Calculations on a neutral vacant Ni site (site 3 of 3) in NbNi7 (space group P-6m2) (24-atom cell) with HSE (remark: doubtful: the average over energy may be far from the value at the Fermi level itself, and can even change the other way) yield an average DOS within approximately ±0.4 eV of the Fermi level of 0.685 states/eV per atom.
With rVV10, we obtain for Bi substituting for Hf in HfTe (space group P4/nmm) (1 in 16) an average DOS within approximately ±0.4 eV of the Fermi level of 0.594 states/eV per atom.
Calculations on Nb4Pt5Sn5 (space group I-4) with r²SCAN yield an a of 9.829 Å and a c-axis lattice parameter of 6.247 Å.
With r²SCAN, we obtain for Ca substituting for Ba in tetragonal BaTiO3 (space group P4mm) (1 in 8) an a of 3.964 Å, a c-axis lattice parameter of 4.073 Å, a mean dopant-site bond length (CN = 12) of 2.806 Å and a lattice volume change on a per-atom basis of -1.157 %.
Calculations on RbLaS2 (space group R-3m) with GGA-PBEsol yield an average volume per atom of 29.7 Å^3/atom. As measured, it has a volume of 30.54 Å³/atom (293 K, diffraction).
Calculations on a neutral K vacancy in KHfO3 (space group C2/m) (40-atom cell) with r²SCAN+D3(BJ) yield a net spin magnetisation per cell of 1 μB and a largest single-site spin moment (m_max) of 0.180 μB.
Calculations on the (11-20) surface of HfAuIn (space group P-6m2) (9.3 Å film) with HSE (remark: doubtful) yield an average DOS within approximately ±0.2 eV of the Fermi level of 0.451 states/eV per atom.
With GFN1-xTB (tight binding), we obtain for a neutral Zr self-interstitial in Pt3ZrTeSe7 (space group P3m1) (36-atom cell) an average DOS within approximately ±0.4 eV of the Fermi level of 0.842 states/eV per atom.